Calculated properties

r2SCAN gives SrCaGe [F-43m] a volume of 34.1 Å3/atom. Experiment gives SrCaGe (Pnma) a volume of 30.77 Å³/atom (diffraction).
HSE06 predicts that W$_{2}$Al [I4/mcm] has a volume of 15.1 Å3/atom.
r2SCAN gives M'-type YTaO$_{4}$ (biaxial ε$_{∥}$ = -0.5%, (010) plane) a volume of 12.2 Å3/atom. In the lab, unstrained YTaO4 (P2/c) shows a volume of 12.22 Å³/atom (diffraction).
LDA predicts that Bi$_{4}$TeSe$_{5}$ [Cm] has a volume of 28.3 Å3/atom.
r2SCAN+rVV10 gives CdZnAl$_{4}$O$_{8}$ [R3m] a volume of 10.0 Å3/atom.
HSE03 predicts that RuCoNiAl$_{3}$ [P4mm] has a volume of 12.1 Å3/atom.
PBEsol gives Nb4TaC2N3 [P-6m2] a volume of 10.9 Å3/atom.
PET-OMat-S (machine-learned potential) predicts that TiCrIr6 [P4/mmm] has a volume of 14.2 Å3/atom.